DFT results

Rb2Zn3(P2O7)2 (space group P21) by r2SCAN shifted to the HSE06 gap => long-wavelength refractive index 1.56, ion-clamped dielectric constant 2.42, real part of the complex refractive index at 589 nm 1.57, long-wavelength Δn 0.007, birefringence Δn at 589 nm 0.007, Abbe number Vd 76
KTaTeO₆ (space group P3̄1c, no. 163) by r2SCAN shifted to the HSE06 gap => long-wavelength refractive index 1.80, ion-clamped dielectric constant 3.25, real part of the complex refractive index at 589 nm 1.84, long-wavelength Δn 0.125, birefringence Δn at 589 nm 0.139, Abbe number Vd 34
Ba₃Bi₂RuO₉ (space group P1̄, no. 2) by r2SCAN shifted to the HSE06 gap => long-wavelength refractive index 2.66, ion-clamped dielectric constant 7.09, real part of the complex refractive index at 589 nm 2.97, long-wavelength Δn 0.067, birefringence Δn at 589 nm 0.268, absorption threshold for vertical transitions at α = 1 μm⁻¹ 1.43 eV
TiCl₃ (titanium trichloride) (space group C2/c, no. 15) by r2SCAN+U+rVV10 shifted to the HSE06 gap => long-wavelength refractive index 1.93, ion-clamped dielectric constant 3.73, real part of the complex refractive index at 589 nm 2.00, long-wavelength Δn 0.137, birefringence Δn at 589 nm 0.181, absorption threshold for vertical transitions at α = 1 μm⁻¹ 2.62 eV [measured: TiCl3 (P63/mcm): refractive index = 1.85 (at 700 nm, optical interference during film growth)]
Ca₇RhN₆ (space group Ibam, no. 72) by r2SCAN shifted to the HSE06 gap => long-wavelength refractive index 2.82, ion-clamped dielectric constant 7.95, real part of the complex refractive index at 589 nm 2.60, long-wavelength Δn 0.660, birefringence Δn at 589 nm 0.689, absorption threshold for vertical transitions at α = 1 μm⁻¹ 1.31 eV
Ca₄ZnFe₃Si₈O₂₄ (space group P2, no. 3) by r2SCAN+U shifted to the HSE06 gap => long-wavelength refractive index 1.74, ion-clamped dielectric constant 3.02, real part of the complex refractive index at 589 nm 1.76, long-wavelength Δn 0.029, birefringence Δn at 589 nm 0.030, Abbe number Vd 54
2H-PbI2 (space group P-3m1) by r2SCAN+rVV10 shifted to the HSE06 gap => long-wavelength refractive index 2.47, ion-clamped dielectric constant 6.08, real part of the complex refractive index at 589 nm 2.66, long-wavelength Δn 0.043, birefringence Δn at 589 nm 0.062, Abbe number Vd 9.6 [measured: refractive index = 2.7, electronic permittivity = 5.9 (2H, along c)]
CsZnAlF6 (space group Imma) by r2SCAN shifted to the HSE06 gap => long-wavelength refractive index 1.45, ion-clamped dielectric constant 2.10, real part of the complex refractive index at 589 nm 1.46, long-wavelength Δn 0.002, birefringence Δn at 589 nm 0.002, Abbe number Vd 110
Lu(HSeO3)(SeO3)·2H2O (space group P212121) by r2SCAN+rVV10 shifted to the HSE06 gap => long-wavelength refractive index 1.76, ion-clamped dielectric constant 3.09, real part of the complex refractive index at 589 nm 1.78, long-wavelength Δn 0.039, birefringence Δn at 589 nm 0.042, Abbe number Vd 46
ordered KIn₀.₅Ga₀.₅F₃ (space group R3̄, no. 148) by r2SCAN shifted to the HSE06 gap => long-wavelength refractive index 1.60, ion-clamped dielectric constant 2.57, real part of the complex refractive index at 589 nm 1.64, long-wavelength Δn 0.016, birefringence Δn at 589 nm 0.026, Abbe number Vd 23
TlSc₅S₈ (space group C2/m, no. 12) by r2SCAN shifted to the HSE06 gap => long-wavelength refractive index 2.56, ion-clamped dielectric constant 6.54, real part of the complex refractive index at 589 nm 2.77, long-wavelength Δn 0.107, birefringence Δn at 589 nm 0.140, absorption threshold for vertical transitions at α = 1 μm⁻¹ 2.85 eV
La₂(C₄O₄)(SO₄)₂·4H₂O (space group P2₁/c, no. 14) by r2SCAN+rVV10 shifted to the HSE06 gap => long-wavelength refractive index 1.72, ion-clamped dielectric constant 2.97, real part of the complex refractive index at 589 nm 1.76, long-wavelength Δn 0.105, birefringence Δn at 589 nm 0.119, Abbe number Vd 31
KAlS₄ (space group P1̄, no. 2) by r2SCAN+rVV10 shifted to the HSE06 gap => long-wavelength refractive index 2.05, ion-clamped dielectric constant 4.22, real part of the complex refractive index at 589 nm 2.14, long-wavelength Δn 0.351, birefringence Δn at 589 nm 0.419, Abbe number Vd 16
C22H24N2O18 (space group P-1) by r2SCAN+rVV10 shifted to the HSE06 gap => long-wavelength refractive index 1.73, ion-clamped dielectric constant 3.00, real part of the complex refractive index at 589 nm 1.78, long-wavelength Δn 0.294, birefringence Δn at 589 nm 0.338, Abbe number Vd 21
CaTiGe2O7 (space group C2) by r2SCAN shifted to the HSE06 gap => long-wavelength refractive index 1.89, ion-clamped dielectric constant 3.57, real part of the complex refractive index at 589 nm 1.93, long-wavelength Δn 0.047, birefringence Δn at 589 nm 0.050, Abbe number Vd 32
Y₂WO₆ (yttrium oxytungstate) (space group P4₂/mnm, no. 136) by r2SCAN shifted to the HSE06 gap => long-wavelength refractive index 2.09, ion-clamped dielectric constant 4.35, real part of the complex refractive index at 589 nm 2.15, long-wavelength Δn 0.060, birefringence Δn at 589 nm 0.059, Abbe number Vd 25